Calculations on CaAu2Al (Pnma) with DFT (PBEsol) yield a lowest q = 0 optical phonon frequency ν_opt (minus sign if imaginary) of -25.66 cm-1.
With r2SCAN meta-GGA, we obtain for bismuth-site zirconium in eulytite (Bi4Si3O12) (1/8 substitution) a substitutional energy of -3.53 eV.
Calculations on the neutral antimony vacancy (site 2 of 2) in MnPd12Sb3 (P4/mmm) (supercell of 32 atoms) with PBEsol+DMFT yield a maximum dynamically screened moment of a d shell in the paramagnetic state of 4.121 μ_B and a largest equal-time local magnetic moment of any d shell of 4.191 μ_B.
Calculations on Na3Ca2TaO6 (Fddd) with HSE06 hybrid DFT yield a calculated maximum bandgap in the neighbourhood of the Fermi energy of 5.963 eV and a calculated energy of the lowest unoccupied state relative to the highest occupied state of 5.963 eV.
With HSE06 hybrid DFT, we obtain for the (11-20) surface of CoAu2CuSn4 (P3m1) (10.3 Å thick film) a calculated E_gap of 0.00 eV.
With PET-OMat-S (machine-learned potential), we obtain for Sc4AsTe4 (C2/m) (remark: without LO-TO splitting) a highest-frequency Γ mode without LO–TO splitting of 240 cm-1.
With r2SCAN meta-GGA, we obtain for RuCoPbO6 (P312) a near-Fermi-level density of states (DOS, window half-width ≈ 0.4 eV) of 0.386 states/eV per atom, a spin polarization around the Fermi energy of 58.09 % and a highest spin moment of any atom of 1.005 μ_B.
With r2SCAN meta-GGA, we obtain for the neutral germanium vacancy in ordered Hf0.5Zr0.5Ge (R-3m) (supercell of 52 atoms) a mean radial displacement of the defect's first coordination shell (positive outward) of 0.049 angstrom and a displacement d_max of the most displaced host atom of 0.054 angstrom.
Calculations on BaIrGaO6 (P312) with vdW-DF2 yield a near-Fermi-level density of states (DOS, window half-width ≈ 0.4 eV) of 0.610 states/eV per atom.
Calculations on neutral titanium on the tungsten site (site 1 of 3) in Hf3Ti2W3C4 (P3m1) (48-atom supercell, referenced to the pure elements) with r2SCAN meta-GGA yield a formation energy of -2.35 eV.
With r2SCAN meta-GGA, we obtain for Ru7SSi8 (P1) (pair in the close arrangement) (remark: doubtful: a label or description may not fit the structure that was computed) a closest separation of the S atom pair of 2.919 angstrom.
With r2SCAN meta-GGA, we obtain for neutral indium on the aluminum site in InGaAlN3 (P6_3mc) (supercell of 48 atoms) a mean radial displacement of the defect's first coordination shell (positive outward) of 0.180 angstrom and a displacement d_max of the most displaced host atom of 0.204 angstrom.
With PET-MAD-S 1.6 (machine-learned potential), we obtain for a substitutional vanadium dopant in hcp Ru (1/36 substitution) a substitutional energy of -0.76 eV.
With optPBE-vdW, we obtain for a (100)-oriented slab of Ir2CoZn (ca. 9 Å thick) (remark: doubtful) a work function φ of 5.28 eV.
With r2SCAN meta-GGA, we obtain for the neutral silicon vacancy in Ti4Co7Si6 (Im-3m) (34-atom supercell, referenced to the pure elements) a formation energy of 3.28 eV.
With r2SCAN meta-GGA, we obtain for Fe2PtNi (R-3m) a near-Fermi-level density of states (DOS, window half-width ≈ 0.2 eV) of 0.956 states/eV per atom, an average Fermi velocity of 3.410 10⁵ m/s, a spin polarization around the Fermi energy of -69.10 % and a highest spin moment of any atom of 3.111 μ_B.
With HSE06 hybrid DFT, we obtain for a neutral Te-on-Hg antisite in HgZn4S2Te3 (R3m) (40-atom cell, from the pure elements) (remark: doubtful: it includes the strain energy of another functional's geometry) a formation energy of 2.26 eV.
Calculations on the neutral carbon vacancy (next to 3 Hf and 3 Mo) in Hf2Mo2C3 (P-1) (supercell of 35 atoms) with r2SCAN meta-GGA yield a mean radial displacement of the defect's first coordination shell (positive outward) of 0.043 angstrom and a displacement d_max of the most displaced host atom of 0.077 angstrom.
Calculations on Ba2SrGa (P4/mmm) with r2SCAN meta-GGA yield a V/N of 47.2 Å³ per atom.
Calculations on Mn3Pt (Pm-3m) with DFT-LDA yield a near-Fermi-level density of states (DOS, window half-width ≈ 0.4 eV) of 1.483 states/eV per atom, a spin polarization around the Fermi energy of 1.85 % and a highest spin moment of any atom of 0.135 μ_B. In the lab, Mn3Pt (Pm-3m) shows an ordered moment of 3 μB (for Mn, give or take 0.3, at 77 K, by neutron diffraction, on a powder).
Calculations on a neutral Mo vacancy (site 1 of 4) in Nb3Mo13 (Pm-3m) (32-atom cell) with DFT (PBEsol) (remark: doubtful) yield a near-Fermi-level density of states (DOS, window half-width ≈ 0.4 eV) of 0.674 states/eV per atom.
Calculations on chlorine-site bromine in a sheet of Li2HfCl6 (1/24 substitution) with PET-OMat-S+D3(BJ) (machine-learned potential) yield a substitutional energy of 0.58 eV.
Calculations on TaVPd10 (C2/m) with DFT (PBEsol) yield a V/N of 14.5 Å³ per atom.
With MACE-MPA-0 (machine-learned potential), we obtain for Ba2Cu2Cd2S5 (C2/m) (remark: without LO-TO splitting) a highest-frequency Γ mode without LO–TO splitting of 273 cm-1.